Calculated properties

Compound & Space group & Case & Theory & V/N [Å³/atom] & measured \\
\hline
Fe(OH)2 & P-3m1 & - & r2SCAN & 8.3 & Fe(OH)2 (Cmcm): volume = 7.45 Å³/atom (diffraction) \\
LaMg$_8$Zn & C2/m, no. 12 & spin-unpolarized & r2SCAN & 23.1 & - \\
Ba$_2$SrWO$_6$ & F$\bar{4}$3m, no. 216 & - & r2SCAN & 17.1 & - \\
iron(II) sulfide & Imm2, no. 44 & - & r2SCAN+rVV10 & 14.7 & FeS (P-62c): volume = 15.10 Å³/atom (diffraction) \\
Lu$_3$IrAg$_2$Al$_3$ & P$\bar{6}$2m, no. 189 & - & r2SCAN & 19.7 & - \\
LaMnO3 & R-3c & - & PBE & 12.2 & volume = 11.80 Å³/atom (diffraction) \\
BaRe$_2$B$_6$ & Immm, no. 71 & - & r2SCAN & 10.8 & - \\
Zn$_3$FeTe$_4$ & P$\bar{4}$m2, no. 115 & - & r2SCAN & 28.5 & - \\
Hg$_3$O(SO$_4$) & R3m, no. 160 & spin-unpolarized & r2SCAN & 16.1 & - \\
Cs2LiCo(CN)6 & Fm-3m & - & r2SCAN+rVV10 & 17.4 & - \\
Li$_5$Ge & P$\bar{3}$m1, no. 164 & - & r2SCAN & 15.9 & - \\
ScB3C & Cmmm & - & r2SCAN & 9.8 & - \\